How well do first-principles methods describe EuS (Fm-3m)?

### Density
| source | value | notes |
|---|---|---|
| lab | 5.7 g/cm³ | cubic |
| lab | 5.75 g/cm³ | cubic, theoretical density |
| PBEsol | 6.554 g/cm³ | calculated |

### Lattice constant a
| source | value | notes |
|---|---|---|
| lab | 5.96 Å | NaCl type |
| lab | 5.968 Å | fcc, 298 K |
| PBEsol | 5.713 Å | calculated |

### Band gap
| source | value | notes |
|---|---|---|
| lab | 1.65 eV | rocksalt, 298 K |
| PBE | 0.00 eV | calculated |
| r²SCAN | 0.00 eV | calculated |
| PW91 | 0.00 eV | calculated |
| LDA | 0.00 eV | calculated |
| PBEsol+U | 0.00 eV | calculated |
| PBEsol | 0.00 eV | calculated |

### Net moment
| source | value | notes |
|---|---|---|
| lab | 3.44 μB | saturation moment per atom, rock-salt |
| HSE03 | 3.498 μB/atom | calculated |
| PBEsol | 3.45 μB/atom | calculated |
| PBEsol+U | 3.5 μB/atom | calculated |
| LDA | 3.444 μB/atom | calculated |
| PW91 | 3.462 μB/atom | calculated |
| PBE | 3.498 μB/atom | calculated |
| r²SCAN | 3.487 μB/atom | calculated |

### Formation energy
| source | value | notes |
|---|---|---|
| lab | -451.9 kJ/mol, or -2.342 eV/atom | formation enthalpy, cubic, 298 K |
| lab | -106.7 kcal/mol, or -2.313 eV/atom | formation enthalpy, 298 K |
| lab | -443.5 kJ/mol, or -2.298 eV/atom | formation enthalpy |
| PBEsol | -2.27 eV/atom | calculated |
| SevenNet-0 (machine-learned potential) | -2.169 eV/atom | calculated |
| MACE-MPA-0 (machine-learned potential) | -2.168 eV/atom | calculated |

### Volume
| source | value | notes |
|---|---|---|
| lab | 26.58 Å³/atom | diffraction |
| SevenNet-0 (machine-learned potential) | 25.36 Å³/atom | calculated |
| PBEsol | 23.31 Å³/atom | calculated |
| MACE-MPA-0 (machine-learned potential) | 25.12 Å³/atom | calculated |